* GaNaCl₄ (P2₁2₁2₁): r2SCAN+rVV10 and r2SCAN Froehlich coupling parameter of the electron polaron 3.79, electron polaron binding energy 92 meV, polaron-renormalized electron effective mass 1.3 m_0, averaged LO-phonon energy E_LO 23 meV
* RhPTe (Pbca): DFT-r2SCAN 1D u_rms(Rh) at 0 K 0.031 Å, 1D u_rms(P) at 0 K 0.043 Å, 1D u_rms(Te) at 0 K 0.031 Å
* WLa₂SrO₇ (P2₁/c): DFT-HSE06 optical permittivity ε_opt 4.19, real part of the refractive index 2.05, birefringence δ 0.033, sub-bandgap reflectance 0.118, α_el 19.3 Å³ per formula unit
* Bi₂Ni₄Zr₃Sb₂ (I4̄2m): DFT-r2SCAN (remark: signs depend on the cell's orientation) piezoelectric coefficient d14 -1.6 pC/N, piezoelectric coefficient d36 -0.9 pC/N
* La₄N₂S₃ (C2/m): r2SCAN and r2SCAN+rVV10 static relative permittivity 17.7
* Tl2CrO4 (C2/m): DFT-r2SCAN average volume per atom 17.8 Å³/atom [experimental value: volume 17.84 Å³/atom (292 K, diffraction)]
* CoNiGeO₄ (Imma): r2SCAN+U and HSE06 static relative permittivity 9.0
* Nb₄Ti₂Ba₇O₂₁ (R3̄m): DFT-r2SCAN maximum polar-mode LO frequency ω_LO 857 cm⁻¹
* Y₂TeO₆ (P2₁2₁2₁), evaluated at temperature T = 300 K: DFT-r2SCAN median mean free path of heat-carrying phonons 47 nm, median v_g (heat carriers) 3.2 km/s, median relaxation time τ of the heat carriers 12 ps
* CuLaSrTe₂S (Cmcm), conduction electrons: r2SCAN + SOC (remark: The undoped crystal's own electrons and holes change the coefficient by 10 μV/K or more up to 10¹⁸ per cm³ at 900 K, and the second set's often at heavier doping and lower temperature too. Those values hang on the gap, and on giving electrons and holes the same relaxation time. r2SCAN usually makes a gap too narrow. HSE06 gives these bands a gap of 1.07 eV) S (900 K, doping 1e+18 cm⁻³) -456 μV/K, S (900 K, doping 1e+19 cm⁻³) -373 μV/K, S (900 K, doping 1e+20 cm⁻³) -188 μV/K, S (900 K, doping 1e+21 cm⁻³) -61 μV/K
* ThCr2Si2-type Zn₂BaP₂: r2SCAN + SOC (remark: The undoped crystal's own electrons and holes change the coefficient by 10 μV/K or more up to 10¹⁸ per cm³ at 300 K, up to 10¹⁹ at 600 K and up to 10²⁰ at 900 K, and the second set's often at heavier doping and lower temperature too. Those values, of which some even have their sign reversed, hang on the gap, and on giving electrons and holes the same relaxation time. r2SCAN usually makes a gap too narrow. HSE06 gives these bands a gap of 0.53 eV) conductivity-to-relaxation-time ratio (undoped, a direction, 300 K) 0.091 ×10¹⁸ per Ω m s, conductivity-to-relaxation-time ratio (undoped, a direction, 600 K) 0.92 ×10¹⁸ per Ω m s, conductivity-to-relaxation-time ratio (undoped, a direction, 900 K) 2.8 ×10¹⁸ per Ω m s, conductivity-to-relaxation-time ratio (undoped, c direction, 300 K) 0.090 ×10¹⁸ per Ω m s, conductivity-to-relaxation-time ratio (undoped, c direction, 600 K) 0.72 ×10¹⁸ per Ω m s, conductivity-to-relaxation-time ratio (undoped, c direction, 900 K) 1.7 ×10¹⁸ per Ω m s
* BaSiO3 (R-3m): DFT-r2SCAN average vibrational frequency of the barium atoms 125 cm⁻¹, average vibrational frequency of the silicon atoms 455 cm⁻¹, average vibrational frequency of the oxygen atoms 465 cm⁻¹